DFT results

r²SCAN predicts that BaEuAl4O8 in Imm2 has a local magnetic moment on Eu of 6.77 μ_B.
r²SCAN gives BaCu2SnGe in P4/nmm an ε2^inter(3 eV) of 13 and an ε2^inter(5 eV) of 6.4.
r2SCAN+U predicts that BaCoF4 in I4/mcm has a mean atomic volume of 16.7 Å^3/atom. As measured, BaCoF4 (Cmc21) has a volume of 15.11 Å³/atom (296 K, diffraction).
r2SCAN+rVV10 predicts that K3Pr2HoS6 in C2/m (remark: 4f levels left out) has an E_hull of 6 meV/atom and a density of 3.88 g/cm³.